First-principles data

When InAlO₃ (R32, No. 155) is calculated with MACE-MPA-0 (machine-learned potential), the incompressibility is 186 GPa.
Experimentally, CoCl2 (R-3m) has a bulk modulus of 22.9 GPa. We ran rVV10 on CdCl2-type cobalt(II) chloride (R-3m, No. 166) and found that its incompressibility is 29 GPa.
We ran DFT-PBE on Cd₂ZnSe₃ (I-4m2, No. 119) and found that its incompressibility is 49 GPa.
When Cd2HgF6 (P-3m1) is calculated with DFT-PBEsol, the incompressibility is 106 GPa.
We ran SevenNet-l3i5 (machine-learned potential) on Ba₄SbNbS₈ (C2/m, No. 12) and found that its incompressibility is 41 GPa.
We ran optB88-vdW on Rb₂Sn₂O₅ (P4/mmm, No. 123) and found that its incompressibility is 73 GPa.
In the lab, Sn (Fd-3m) shows a bulk modulus of 43 GPa (diamond cubic (alpha)). We ran AM05 on α-tin and found that its incompressibility is 40 GPa.
We ran PBE+D3(BJ) on Mo4SSe4Te3 (P3m1) and found that its incompressibility is 53 GPa.